DFT results

formula	space group	system	theory	remark	result	lab value
Ta3W4Mo	P4/mmm	Nb substituting for Ta (site 2 of 2), 1 in 12	hybrid DFT (HSE06)	-	density of states within about 0.4 eV of the Fermi level 0.469 states/eV per atom	-
BaIr2BAs	I4mm	(100) surface, 6.0 Å film	hybrid DFT (HSE06)	doubtful	density of states within about 0.2 eV of the Fermi level 0.310 states/eV per atom	-
Hf3Zr2Ti2N7	C2/m	(001) surface, 13.9 Å film	hybrid DFT (HSE06)	-	computed band gap 0.0 eV	-
ordered Ta₀.₁₂₅Nb₀.₈₇₅N	No. 187	-	r2SCAN+D3(BJ)+SOC	-	density of states within about 0.4 eV of the Fermi level 0.181 states/eV per atom; energy of mixing from NbN and TaN in the P63/mmc structure -1.792 meV/atom	-
La-Ag-Cu compound La₂AgCu	No. 31	-	DFT (PBEsol)	-	volume 26 Å³ per atom	-
InSiTe3	P-31m	Co substituting for Te, 1 in 18	PBEsol+SOC	-	net spin moment of the cell 0.973 μB; largest spin moment on one atom 1.097 μB; largest orbital moment on one atom, in size 0.124 μB	-
CdSnAsSb	No. 160	Zn dopant on a Cd site (Zn_Cd), site fraction 1/7	SevenNet-l3i5 (machine-learned potential)	-	substitution energy -0.1 eV	-
lanthanum cobalt nickel nitride La₂CoNiN	No. 123	neutral Ni vacancy (V_Ni), 30-site supercell, all Δμ = 0 relative to the elemental phases	MACE-MPA-0 (machine-learned potential)	-	formation energy 0.4 eV	-
monoclinic KO₃Cl	-	-	HSE06@PBE	-	computed band gap 7.1 eV	band gap = 8.0 eV (reflection and photoemission yield spectra)
MgHg2S3	Cmc21	(100) surface, 6.1 Å film	HSE12	-	computed smallest direct gap 3.396 eV	-
Ti-Rh-Cu compound TiRhCu₄	No. 216	neutral Ti vacancy (V_Ti), 24-site supercell, all Δμ = 0 relative to the elemental phases	hybrid DFT (HSE06)	doubtful: it includes the strain energy of another functional's geometry	formation energy 3.4 eV	-
cesium copper cadmium selenide CsCuCdSe₂	No. 67	-	hybrid DFT (HSE06)	-	bulk modulus 17 GPa	-